First-principles data

At the r²SCAN+rVV10 level, NaHg2OsO4 (I-4m2) shows a mean Na Bader volume of 8.9 Å^3, a mean Hg Bader volume of 42.0 Å^3, a mean Os Bader volume of 12.9 Å^3 and a mean O Bader volume of 18.4 Å^3. According to r2SCAN meta-GGA, TiAgTeO6 (C2/c, no. 15) has an average spin moment per Ag atom including induced moments of 1 Bohr magnetons. At the r2SCAN meta-GGA level, Cu4SnS4 (P21/c) shows a mean Cu Bader volume of 13.7 Å^3, a mean Sn Bader volume of 19.4 Å^3 and a mean S Bader volume of 23.3 Å^3. At the r²SCAN+rVV10 level, RhRb2Cl4F2 (C2/m, no. 12) shows an atomic volume of 24 Å^3/atom. At the r2SCAN meta-GGA level, V4Hf2Si3C3 (C2/c, no. 15) shows a mean Hf Bader volume of 12.8 Å^3, a mean V Bader volume of 8.9 Å^3, a mean Si Bader volume of 17.4 Å^3 and a mean C Bader volume of 11.0 Å^3. According to r2SCAN meta-GGA, GaSrGe2 (P-3m1, no. 164) has a CIELAB lightness L* of 74, a colour parameter a* of 3, a b* coordinate in CIELAB colour space of -3 and a metric chroma C*ab of 4. According to r2SCAN meta-GGA, CuCoYLa (Amm2, no. 38) has an absolute value of the nuclear quadrupole coupling constant of copper of 38.9 MHz and a highest Cu NQR frequency of 19.6 MHz. According to r²SCAN+rVV10, C12H12CdN12 (P-1) has an atomic volume of 11 Å^3/atom. As measured, it has a volume of 11.64 Å³/atom (193 K, diffraction). According to r²SCAN+rVV10, AgTlTe3 (C2/c, no. 15) has an electron DOS effective mass of 1.4 m_0, an effective density of states for electrons at room temperature of 4.3e+19 per cm³, an E_CB2 − E_CB1 of 0.00 eV, an effective mass of a hole (m*h) of 0.37 m_0, a density of states effective mass of holes of 0.75 m_0 and a VB effective density of states at room temperature of 1.6e+19 per cm³. At the r²SCAN+U+rVV10 level, MnGe2F6 (C2/c) (remark: elastically unstable) shows a C46 of -0.3 GPa. According to r2SCAN meta-GGA, Pt2La2SbP (P3m1, no. 156) has an enthalpy of formation of -1.4 eV atom⁻¹. According to r²SCAN+rVV10, PaICl6 (P-1, no. 2) has an atomic volume of 32 Å^3/atom. At the r2SCAN meta-GGA level, IrFe2Ti (F-43m, no. 216) shows an imaginary part of the interband dielectric function at 3 eV of 20 and an imaginary part of the interband dielectric function at 5 eV of 8.7. According to r2SCAN meta-GGA, ZnPd2CoSc4 (R-3m, no. 166) has an enthalpy of formation of -0.6 eV atom⁻¹. At the r²SCAN+rVV10 level, C9H4MnN2O4 (P2_1/c, no. 14) shows an electron mass parallel to the b-axis of 6.5 m_0 and a conduction-band effective mass 14° off the bc-plane normal of 7.5 m_0. At the r2SCAN meta-GGA level, Os2Y5O12 (C2/m, no. 12) shows an average partial charge on yttrium by Bader partitioning of 2.25 e, an average partial charge on osmium by Bader partitioning of 2.08 e and an average partial charge on oxygen by Bader partitioning of -1.28 e. According to r²SCAN+rVV10, C2H7ClN4S (P2_1/c, no. 14) has an electron DOS effective mass of 5.4 m_0, an effective density of states for electrons at room temperature of 3.2e+20 per cm³, an E_CB2 − E_CB1 of 0.00 eV, an effective mass of a hole (m*h) of 4.6 m_0, a density of states effective mass of holes of 6.2 m_0 and a VB effective density of states at room temperature of 3.9e+20 per cm³. According to r2SCAN meta-GGA, UNiKS3 (Cmcm, no. 63) has a plasma energy of 1.40 eV, a √⟨v_F²⟩ of 2.61 ×10⁵ m/s, a ρλ of 65.6 ×10⁻¹⁶ Ω m², a smallest principal plasma frequency of 0.15 eV, a largest principal plasma frequency of 2.33 eV and a product of resistivity and electron mean free path along the most favourable axis of 23.8 ×10⁻¹⁶ Ω m². According to r²SCAN+rVV10, In3Te (P6_3/mmc, no. 194) has an imaginary part of the interband dielectric function at 3 eV of 16 and an imaginary part of the interband dielectric function at 5 eV of 3.6. At the r2SCAN meta-GGA level, PON (P1, no. 1) shows a C24 of -1.7 GPa, a C25 of 0.1 GPa, a C26 of 1.0 GPa, a C34 of 1.9 GPa, a C35 of -0.6 GPa and a C36 of -2.3 GPa. At the r²SCAN+rVV10 level, C8H16N6O6S2 (P-1, no. 2) shows a theoretical bandgap of 4.4 eV. According to r2SCAN meta-GGA, Hf2LiK3S6 (C2/m, no. 12) has a cohesive energy including spin-orbit coupling of 4.56 eV atom⁻¹. At the r2SCAN meta-GGA level, V2P (P-62m, no. 189) (remark: metallic, and in good metals electrons carry most of the heat) shows a B/G of 2.05, a longitudinal sound velocity vL of 7.86 km/s, a sound velocity vT (shear mode) of 4.28 km/s, a mean acoustic wave velocity of 4.77 km/s, a θ_Debye of 613 K and a glass limit of κ_lat of 1.7 W/mK. According to r2SCAN meta-GGA, La3YIn12 (P4/mmm) has a CIELAB lightness L* of 89, a colour parameter a* of -2, a b* coordinate in CIELAB colour space of 4 and a metric chroma C*ab of 4.